With DFT (PBEsol), we obtain for La2Ge2S3OCl2 in Pm, monoclinic a ρ_calc of 3.573 g/cc, a mean nearest-neighbour distance of 2.488 Å, a lattice parameter a of 6.978 Å, a lattice parameter b of 3.936 Å, a unit-cell edge length c of 10.63 Å and an angle β between the conventional lattice vectors a and c of 105.3 degrees.
With DFT (PBEsol), we obtain for MgSeO4 in I-4, tetragonal (+0.75% biaxial strain parallel to (001)) a strain-induced change in total energy of 0.100 meV atom⁻¹ and a mean biaxial stress (tension positive) of 0.117 GPa.
Calculations on orthorhombic perovskite MgTiO3 in Pnma, orthorhombic with Hartree-Fock yield a calculated energy band gap of 13.24 eV. Measurements on MgTiO3 (R-3) find a band gap of 3.7 eV (298 K).
With DFT-LDA, we obtain for Na3SH in Pm-3m, cubic a lowest ω_opt(Γ) (< 0 if imaginary) of 105.5 1/cm.
With DFT-LDA, we obtain for RbAlTe2 in C2/c, monoclinic a direction-averaged hole mass m_h (harmonic mean) of 0.600 m0.
Calculations on Eu4Pt in P2/m, monoclinic with DFT (PBEsol) yield a ρ_calc of 7.516 g/cc, a mean nearest-neighbour distance of 2.835 Å, a lattice parameter a of 6.466 Å, a lattice parameter b of 4.097 Å, a unit-cell edge length c of 6.700 Å and an angle β between the conventional lattice vectors a and c of 92.06 degrees.
Calculations on InGaBi2O8 in P-1, triclinic with SCAN (remark: doubtful: it includes the strain energy of another functional's geometry) yield a formation energy per atom of -1.27 eV/atom.
With r2SCAN meta-GGA, we obtain for ZrMoZn4 in F-43m, cubic (+1% biaxial strain parallel to (111)) an atomic volume of 15.1 Å³ per atom.
Calculations on BaSrPdPtH8 in Cm, monoclinic with DFT (PBEsol) yield an atomic volume of 12.7 Å³ per atom.
Calculations on InGaAl2Sb4 in P3m1, trigonal with PET-MAD-S 1.6 (machine-learned potential) yield a bulk modulus B of 48 GPa.
Calculations on TiNbMoCu in F-43m, cubic (-0.5% biaxial strain parallel to (001)) with PET-MAD-S 1.6 (machine-learned potential) yield a strain-induced change in total energy of 0.217 meV atom⁻¹ and a mean biaxial stress (tension positive) of -0.553 GPa.
Calculations on Zn2GeSiN4 in I-42m, tetragonal with DFT (PBEsol) yield a bulk modulus B of 200 GPa.
Calculations on TiSiO4 in F-43m, cubic (-1.5% biaxial strain parallel to (001)) with DFT-LDA yield a calculated minimum direct band gap of 4.128 eV.
Calculations on TaMo5Ir2 in P-4m2 with MACE-MPA-0 (machine-learned potential) yield a lowest ω_opt(Γ) (< 0 if imaginary) of 49.85 1/cm.
Calculations on RuIr3 in Pmmm, orthorhombic with DFT-LDA yield an atomic volume of 13.6 Å³ per atom.
Calculations on CaY3 in P-6m2 with r2SCAN meta-GGA yield a formation energy per atom of 0.05 eV/atom.
Calculations on cubic perovskite BaTiO3 with DFT (PBEsol) yield a ρ_calc of 6.189 g/cc, a mean nearest-neighbour distance of 2.149 Å, a lattice parameter a of 3.970 Å and an average distance from the Ba site to its 8 nearest neighbors of 2.807 Å. As measured, it has a density of 6.02 g/cm³ (cubic) and a = 4.082 Å (diffraction).
With optB88-vdW, we obtain for MgCN2 in I-42d, tetragonal a calculated energy band gap of 3.95 eV.
Calculations on BaRhSi2 in R-3m with r2SCAN meta-GGA yield an atomic volume of 21.8 Å³ per atom.
With r2SCAN meta-GGA, we obtain for Sr2NBr in R3m, rhombohedral an effective mass of electrons of 0.28 m0.
With r2SCAN+rVV10, we obtain for HfMoS4 in C2/c, monoclinic an atomic volume of 20.1 Å³ per atom.
Calculations on CdZn3Se4 in R3m, rhombohedral (-2.4% biaxial strain parallel to (11-20)) with GW (G0W0@r2SCAN) yield a calculated minimum direct band gap of 2.033 eV. In experiments on CdZn3Se4 (alloy, F-43m), the band gap is 2.46 eV (film, 15 K, photoluminescence).
Calculations on LuNi2B2C in I4/mmm with SCAN yield a density of states N(E) averaged over approximately E_F ± 0.2 eV of 0.496 states/eV per atom.
With r2SCAN meta-GGA, we obtain for CaGa3Al in I4mm (at 2 GPa) a lattice parameter a of 4.295 Å, a unit-cell edge length c of 10.62 Å, a ρ_calc of 4.683 g/cc and a mean nearest-neighbour distance of 2.660 Å.